Computed values

ZnGaScO₄ (space group R3m), (112̄0) slab, thickness t = 8.2 Å by DFT (LDA) → calculated minimum direct band gap 2.679 eV
hausmannite (Mn₃O₄), Sn substitutional on Mn (SnMn) (site 1 of 2), 1/12 substitution by DFT-PBEsol (remark: doubtful: the moment doesn't fit the electron count, so bands are partly filled on this k-mesh) → calculated energy separation between the highest filled and lowest empty states 0.000 eV
CdZnMg₄O₆ (space group Pm), neutral Mg vacancy defect (VMg) (site 2 of 4), 24-site supercell by DFT-PBEsol → total magnetization of the cell 2 Bohr magnetons, maximum spin magnetic moment on a single atom 0.306 Bohr magnetons
InP, (110) slab, thickness ≈ 8 Å, N substituted for the outermost P by DFT-PBEsol → VBM depth below vacuum 4.9 eV
ordered Al₀.₇₅In₀.₂₅N (space group Pm3̄m), neutral Al vacancy defect (VAl), 32-site supercell, all Δμ = 0 relative to the elemental phases by DFT (LDA) → ΔEf 5.4 eV
Ge (space group C2/m) by Tersoff (force field) → mean atomic volume 24 Å^3/atom; vs experimental value: Ge (Fd-3m): volume = 22.63 Å³/atom (diffraction)
alpha-quartz SiO₂, (0001) slab, thickness t = 7.4 Å by RPBE+D3 (remark: doubtful: it includes the strain energy of another functional's geometry) → surface formation energy 2.2 J m-2; vs experimental value: SiO2 (quartz, P3121): mean surface energy = 0.78 J/m² (powder)
ordered Sn₀.₅Ge₀.₅Te₀.₂₅Se₀.₇₅, 2D form by DFT (r2SCAN) (remark: doubtful) → electron affinity χ 3.2 eV
AlInS₃ (space group Cc) by DFT (r2SCAN) → electron effective mass 0.33 m_e
m-HfO₂, (010) slab, thickness t = 7.8 Å by DFT-PBE → electron affinity χ 2.0 eV; vs experimental value: HfO2 (phase not stated): electron affinity = 2.7 eV
ordered Hf₀.₅Ti₀.₅S₀.₅Se₁.₅ (space group P3m1), neutral interstitial Ti (Tiᵢ), 24-site supercell, all Δμ = 0 relative to the elemental phases by DFT-PBE (remark: doubtful: it includes the strain energy of another functional's geometry) → ΔEf -1.5 eV
Nb (space group Im-3m), (111) surface, 6.7 Å film by optB88-vdW → DOS within ~0.2 eV of EF 0.985 states/eV per atom
SnTe2 (space group Pa-3), (001) surface, 7.5 Å film by DFT (LDA) (remark: doubtful: it includes the strain energy of another functional's geometry) → surface formation energy 0.2 J m-2
ordered Mg₀.₂₅Cd₀.₅Zn₀.₂₅O (space group Amm2) by r²SCAN+rVV10 → mean atomic volume 14 Å^3/atom
half-Heusler NiScSb, (110) slab, thickness t = 10.7 Å by DFT (r2SCAN) → VBM depth below vacuum 3.9 eV
B1 HfN, (001) slab, thickness t = 13.5 Å by DFT-PBEsol → work function 2.3 eV; vs experimental value: HfN (Fm-3m): work function = 3.7 eV